DFT results

* Ru2Co3, (001)-oriented film, slab thickness ca. 13 Å, Miller indices {110} in the underlying cubic lattice, Cu substitution at the outermost Ru positions: r²SCAN (remark: doubtful) work function 4.5 eV
* Ti6Pb2O [P-3m1], Ge substituting for Pb, 1 in 6: BLYP density of states within about 0.4 eV of the Fermi level 1.027 states/eV per atom
* MgLa2GeO6 [R-3], Ba_La defect, 1-in-6 replacement: r2SCAN+D3(BJ) computed widest gap near the Fermi level 4.812 eV, computed gap between filled and empty levels 0.000 eV
* CsRb2Cr3Se6 [Cm]: PET-OMat-S (machine-learned potential) volume 26 Å³ per atom
* Cs4Rb4ZnHgBi4 [C2/m]: HSE energy of mixing from Cs2Rb2HgBi2 and Cs2Rb2ZnBi2 in the R-3m structure 0.733 meV/atom
* HfTi3Ta4Cr4 [P2/m]: GGA-PBEsol energy of formation 0.0 eV per atom
* Ge4Si [Cm], P_Si defect (site 2 of 2), 1-in-6 replacement: r²SCAN lattice constant a 13.17 Å, lattice constant b 4.008 Å, lattice constant c 9.713 Å, mean distance from the doped site to its 4 nearest neighbours 2.422 Å, change in volume per atom 0.379 %
* VRh [P4/mmm]: r²SCAN lattice constant a 2.715 Å, lattice constant c 3.635 Å [experiment: a = 2.749, c = 3.595 Å (diffraction)]
* Ta2VRu5 [Pbam]: r2SCAN+SOC density of states within about 0.4 eV of the Fermi level 0.498 states/eV per atom
* Zr3GeO8 [I-42m], Mo_Ge defect, 1-in-4 replacement: r2SCAN+D3(BJ) net spin moment of the cell 2 μB
* Mg8Hf3ZrPb4 [I4/mmm]: HISS volume 22 Å³ per atom
* Y6C2NTe3 [C2/m], (010) face, 11.3 Å thin film: DFT-LDA work function 3.1 eV
* Ti6C3N2 [C2/m], B substituting for C (site 1 of 2), 1 in 9: r²SCAN density of states within about 0.4 eV of the Fermi level 0.347 states/eV per atom
* Hf2TiMoN2 [Amm2], C_N defect (next to 4 Hf, 1 Mo and 1 Ti), 1-in-8 replacement: HSE density of states within about 0.4 eV of the Fermi level 0.341 states/eV per atom
* LuPd2Au2 [C2/m]: r2SCAN+SOC (remark: doubtful: it includes the strain energy of another functional's geometry) energy of mixing from LuPd4 and LuAu4 in the I4/m structure -36.25 meV/atom
* Co5Pt6Cu, (010) film, about 11 Å thick ({110} on the underlying tetragonal axes), with Ni for the outermost Co: GGA-PBEsol net moment 0.8 μB per atom
* Ir2PtNiAl4 [P4mm]: MACE-MPA-0 (machine-learned potential) (remark: without LO-TO splitting) top optical phonon 379 cm⁻¹
* NaLiSn2Br6 [R3]: PBEsol+D3 computed widest gap near the Fermi level 2.763 eV, computed gap between filled and empty levels 2.763 eV
* CaCu3Ge4O12 [Im-3]: GAM volume 10 Å³ per atom
* VHf2TaC4 [R-3m], Ti substituting for Hf, 1 in 8: r²SCAN substitution energy 0.2 eV
* FrGaSSe [P-1], (100) face, 11.1 Å thin film: r²SCAN computed smallest direct gap 2.829 eV
* MoNi2Si2 [P4/mbm], (100) face, 6.7 Å thin film: GGA-PBEsol density of states within about 0.2 eV of the Fermi level 0.653 states/eV per atom
* L10 AuCu [P4/mmm]: optB88-vdW density of states within about 0.4 eV of the Fermi level 0.280 states/eV per atom
* Rh3Co4 [R3m]: GGA-PBEsol lowest optical phonon at the zone centre (negative if imaginary) 63.74 cm⁻¹
* La2Ag4InGa3 [P-4m2], neutral La vacancy, 30-atom cell, from the pure elements: HSE (remark: doubtful: it includes the strain energy of another functional's geometry) defect formation energy 3.9 eV
* β-Ge3N4 [P63/m], Sc substituting for Ge, 1 in 12: MACE-MPA-0+D3(BJ) (machine-learned potential) substitution energy -1.8 eV
* InGa3PAs3 [P1], (010) surface, 4.0 Å film: r2SCAN+D3(BJ)-ATM electron affinity 3.6 eV
* CaV2O5 [P2_1/m], Sc_Ca defect, 1-in-4 replacement: GGA-PBEsol (remark: doubtful: it relaxed to a cell whose proportions differ from the given one's by over 8%) net spin moment of the cell 0.003 μB, largest spin moment on one atom 0.879 μB
* cubic copper nitride, Cr_Cu defect, 8.33% Cr doping: HLE17 net spin moment of the cell 4.996 μB
* MgLa2P2, (100)-oriented film, thickness ≈ 12 Å, indices referred to the ordered cell, Sc substituted for the outermost La: HSE work function 3.3 eV
* NaTaN2 [I-42d], (110) face, 11.3 Å thin film: HISS ionization potential 4.7 eV
* Hf2Zr3Rh3 [Immm], (100) face, 5.1 Å thin film: r²SCAN work function 3.9 eV